{"formula": "LiF", "sg": "Fm-3m", "xc": "RPBE", "isotropic shear modulus [GPa]": 38.6, "isotropic Young's modulus [GPa]": 94.8, "isotropic Poisson's ratio": 0.229, "elastic constant C11 [GPa]": 87.5, "elastic constant C12 [GPa]": 43.7, "elastic constant C13 [GPa]": 43.7, "experiment": "shear modulus = 48.5 GPa, Young's modulus = 110 GPa, Poisson's ratio = 0.225, C11 = 117.7 GPa (single crystal, 298 K), C12 = 46 GPa (cubic, single crystal, 298 K)"}
{"formula": "bertrandite Be4Si2O7(OH)2", "xc": "r2SCAN meta-GGA", "isotropic shear modulus [GPa]": 79.2, "isotropic Young's modulus [GPa]": 176, "isotropic Poisson's ratio": 0.111, "elastic constant C11 [GPa]": 227, "elastic constant C12 [GPa]": 7.3, "elastic constant C13 [GPa]": 25.0}
{"formula": "ulexite (NaCaB5O6(OH)6·5H2O)", "xc": "r2SCAN meta-GGA", "isotropic shear modulus [GPa]": 18.7, "isotropic Young's modulus [GPa]": 48.4, "isotropic Poisson's ratio": 0.293, "elastic constant C11 [GPa]": 81.8, "elastic constant C12 [GPa]": 18.8, "elastic constant C13 [GPa]": 20.2}
{"formula": "zinc-blende BP", "xc": "vdW-DF3-opt2", "isotropic shear modulus [GPa]": 162, "isotropic Young's modulus [GPa]": 367, "isotropic Poisson's ratio": 0.129, "elastic constant C11 [GPa]": 342, "elastic constant C12 [GPa]": 76.7, "elastic constant C13 [GPa]": 76.7, "experiment": "shear modulus = 136 GPa, Young's modulus = 324 GPa, Poisson's ratio = 0.19, C11 = 315 GPa (cubic, single crystal, 298 K), C12 = 100 GPa (293 K)"}
{"formula": "otavite (CdCO3)", "xc": "DFT (PBEsol)", "isotropic shear modulus [GPa]": 34.6, "isotropic Young's modulus [GPa]": 93.3, "isotropic Poisson's ratio": 0.348, "elastic constant C11 [GPa]": 187, "elastic constant C12 [GPa]": 98.6, "elastic constant C13 [GPa]": 78.1}
{"formula": "sellaite (MgF2)", "xc": "r2SCAN+rVV10", "isotropic shear modulus [GPa]": 55.0, "isotropic Young's modulus [GPa]": 141, "isotropic Poisson's ratio": 0.282, "elastic constant C11 [GPa]": 146, "elastic constant C12 [GPa]": 100, "elastic constant C13 [GPa]": 67.4, "experiment": "shear modulus = 55.06 GPa (rutile, polycrystal, 298 K, ultrasonic pulse), Young's modulus = 114 GPa (298 K, Irtran 1), Poisson's ratio = 0.269, C11 = 140.2 GPa (sellaite, single crystal), C12 = 90 GPa (298 K, ultrasonic pulse superposition), C13 = 61.5 GPa (tetragonal, single crystal, 298 K)"}
{"formula": "Cu", "sg": "Fm-3m", "xc": "SCAN", "isotropic shear modulus [GPa]": 59.2, "isotropic Young's modulus [GPa]": 158, "isotropic Poisson's ratio": 0.335, "elastic constant C11 [GPa]": 200, "elastic constant C12 [GPa]": 139, "elastic constant C13 [GPa]": 139, "experiment": "shear modulus = 44.1 GPa (fcc, polycrystal, annealed bar), Young's modulus = 120 GPa (293 K, soft), Poisson's ratio = 0.35 (annealed), C11 = 169 GPa (cubic, 298 K), C12 = 124.9 GPa (fcc)"}
{"formula": "MgAgAs-type ErPdSb", "xc": "revPBE", "isotropic shear modulus [GPa]": 42.5, "isotropic Young's modulus [GPa]": 109, "isotropic Poisson's ratio": 0.287, "elastic constant C11 [GPa]": 134, "elastic constant C12 [GPa]": 60.9, "elastic constant C13 [GPa]": 60.9, "experiment": "Young's modulus = 123 GPa (half-Heusler, polycrystal, spark plasma sintered, PEM)"}